DFT results

We ran WC on a (1 1 0)-oriented surface of monoclinic Cu₇Rh₃ in No. 12 (3.5 Å thick) and found that its work function Φ is 4.64 eV.

We ran PBEsol on neutral hydrogen in an interstitial position (Hᵢ) in trigonal IrMgRbCl₆ in No. 149 (27-atom simulation cell) (remark: doubtful: the result may have an error that comes from the set-up or the analysis) and found that its largest local magnetic moment (spin contribution) is 0.247 μB.

We ran r2SCAN on a copper dopant on an aluminum site (Cu(Al)) in CsCl-type nickel monoaluminide (on 1 of 16 sublattice sites) and found that its cell length a is 2.858 angstrom, its average nearest-neighbor distance at the 8-coordinate dopant site is 2.501 angstrom and its ΔV/V (per-atom volumes) is -0.557 %.

We ran TM on a neutral hafnium self-interstitial (Hfᵢ) in orthorhombic Al₂Pd₈Hf in No. 71 (33-atom supercell, elemental reference states) (remark: doubtful: it includes the strain energy of another functional's geometry) and found that its formation energy E_f is -1.82 eV.

When orthorhombic AuRa₂O₃ in No. 71 is calculated with PBEsol, the bulk elastic modulus is 81 GPa.

When a 2D sheet of Sn₄HfS₉Se is calculated with HSE06, the EA is 5.38 eV.

We ran r2SCAN on monoclinic Ga₃P₂As in No. 6 and found that its calculated maximum gap around the Fermi energy is 1.701 eV and its calculated E_gap (HOMO-LUMO) is 1.701 eV.

We ran HSE03 on neutral nitrogen in an interstitial position (Nᵢ) in tetragonal Al₂Zn₄Ca in No. 139 (28-atom simulation cell) and found that its density of states N(E) averaged over approximately E_F ± 0.4 eV is 0.297 states/eV per atom.

We ran HSE06 on a neutral chlorine vacancy defect (Vac(Cl)) (1-fold site) in monoclinic MnGe₂Cl₆ in No. 12 (27-atom supercell, elemental reference states) (remark: doubtful: it includes the strain energy of another functional's geometry) and found that its formation energy E_f is 3.77 eV.

When Sr6Si2SO in C2/m is calculated with vdW-DF, the volume is 31.1 Å3/atom.

When the (110) surface of Pt2Ni5Ga2 in C2/m (10.1 Å film) is calculated with r2SCAN, the avg. NN distance r_NN is 2.447 angstrom, the film thickness (nucleus to nucleus) is 9.407 angstrom and the shortest nearest-neighbor distance is 2.381 angstrom.

In experiments on bulk KTaO3 (perovskite), the band gap is 3.5 eV (indirect). We ran HSE06 on a (0 0 1)-oriented surface of monoclinic potassium metatantalate in No. 15 (10.5 Å thick) and found that its calculated VBM–CBM gap is 5.27 eV.

We ran r2SCAN on rhombohedral TlBiF₆ in No. 148 and found that its cell length a is 5.407 angstrom and its unit-cell edge length c is 16.12 angstrom.

We ran PBEsol on trigonal LiCsTeBr₆ in No. 149 and found that its volume is 37.9 Å3/atom.

We ran r2SCAN+D3(BJ)-ATM+SOC on a (1 1 0)-oriented surface of tetragonal NbTa₂ZrN₄ in No. 99 (8.8 Å thick) and found that its work function Φ is 2.61 eV.

When a zinc dopant on a magnesium site (Zn(Mg)) in trigonal Ni₂LaMgP₂ in No. 164 (on 1 of 4 sublattice sites) is calculated with HSE06, the substitution energy E_sub is 0.81 eV.

We ran PBEsol on a (1 0 0)-oriented surface of tetragonal SnTa₂ in No. 139 (8.8 Å thick) and found that its work function Φ is 4.08 eV.

We ran r2SCAN on a neutral tin vacancy defect (Vac(Sn)) (12-fold site) in tetragonal Sn₃Y₂Sb in No. 141 (24-atom simulation cell) and found that its avg. 1NN radial relaxation around the defect (+ outward, − inward) is -0.091 angstrom and its displacement d_max of the most displaced host atom is 0.399 angstrom.

When a neutral tin vacancy defect (Vac(Sn)) in tetragonal SnLaMg in No. 139 (30-atom supercell, elemental reference states) is calculated with HSE06 (remark: doubtful: it includes the strain energy of another functional's geometry), the formation energy E_f is 2.73 eV.

We ran LDA on a molybdenum dopant on a titanium site (Mo(Ti)) in tetragonal RuTi₂ in No. 139 (on 1 of 18 sublattice sites) and found that its density of states N(E) averaged over approximately E_F ± 0.4 eV is 0.889 states/eV per atom.

We ran HSE06 on Br substituting for I (next to 3 Cs, 1 In and 2 Rb) in Cs2RbInI4 in P2/m (1 in 16) and found that its cell length a is 9.196 angstrom, its unit-cell parameter b is 5.297 angstrom, its unit-cell edge length c is 9.209 angstrom, its average nearest-neighbor distance at the 6-coordinate dopant site is 3.657 angstrom and its ΔV/V (per-atom volumes) is -0.924 %.

When Hf4ZrCN4 in I4mm is calculated with r2SCAN+SOC (remark: doubtful), the density of states N(E) averaged over approximately E_F ± 0.4 eV is 0.253 states/eV per atom.

We ran revPBE0 on a neutral In vacancy (4-fold site) in In4SnO8 in C2/m (26-atom cell) and found that its calculated E_gap (HOMO-LUMO) is 2.717 eV, its net spin magnetic moment per cell is 3 μB and its largest local magnetic moment (spin contribution) is 0.768 μB.

When a sheet of GeSe in R-3m (2 layers) is calculated with LDA, the cleavage energy is 0.18 J/m2.

When a zirconium dopant on a hafnium site (Zr(Hf)) in monoclinic TaHf₂Ca₃N₆ in No. 12 (on 1 of 6 sublattice sites) is calculated with r2SCAN (remark: doubtful), the substitution energy E_sub is 0.17 eV.

We ran PBEsol on monoclinic Rh₂YCeP₂ in No. 7 and found that its ΔE_f is -1.29 eV per atom.

Experiment gives CuCNS (Pbca) a volume of 16.53 Å³/atom (diffraction). We ran r2SCAN on beta-CuCNS in No. 160 and found that its volume is 17.0 Å3/atom.

We ran r2SCAN on a germanium dopant on an oxygen site (Ge(O)) in hexagonal delafossite CuScO₂ (on 1 of 16 sublattice sites) and found that its substitution energy E_sub is 7.42 eV.

When a neutral selenium vacancy defect (Vac(Se)) (site 2 of 4) in triclinic Hf₄SSe₄Te₃ in No. 1 (24-atom simulation cell) is calculated with rVV10 (remark: doubtful: it relaxed to a cell whose proportions differ from the given one's by over 8%), the density of states N(E) averaged over approximately E_F ± 0.4 eV is 0.373 states/eV per atom.

We ran PET-OMat-S (machine-learned potential) on tetragonal TlNi₃Y₂Ge₄ in No. 115 and found that its volume is 17.8 Å3/atom.

When Ag substituting for Sc in Sc2C in P-3m1 (1 in 18) is calculated with rev-vdW-DF2, the density of states N(E) averaged over approximately E_F ± 0.4 eV is 0.751 states/eV per atom.

We ran r2SCAN on monoclinic Zn₇S₃Te₃Se in No. 8 and found that its ΔE_f is -0.74 eV per atom.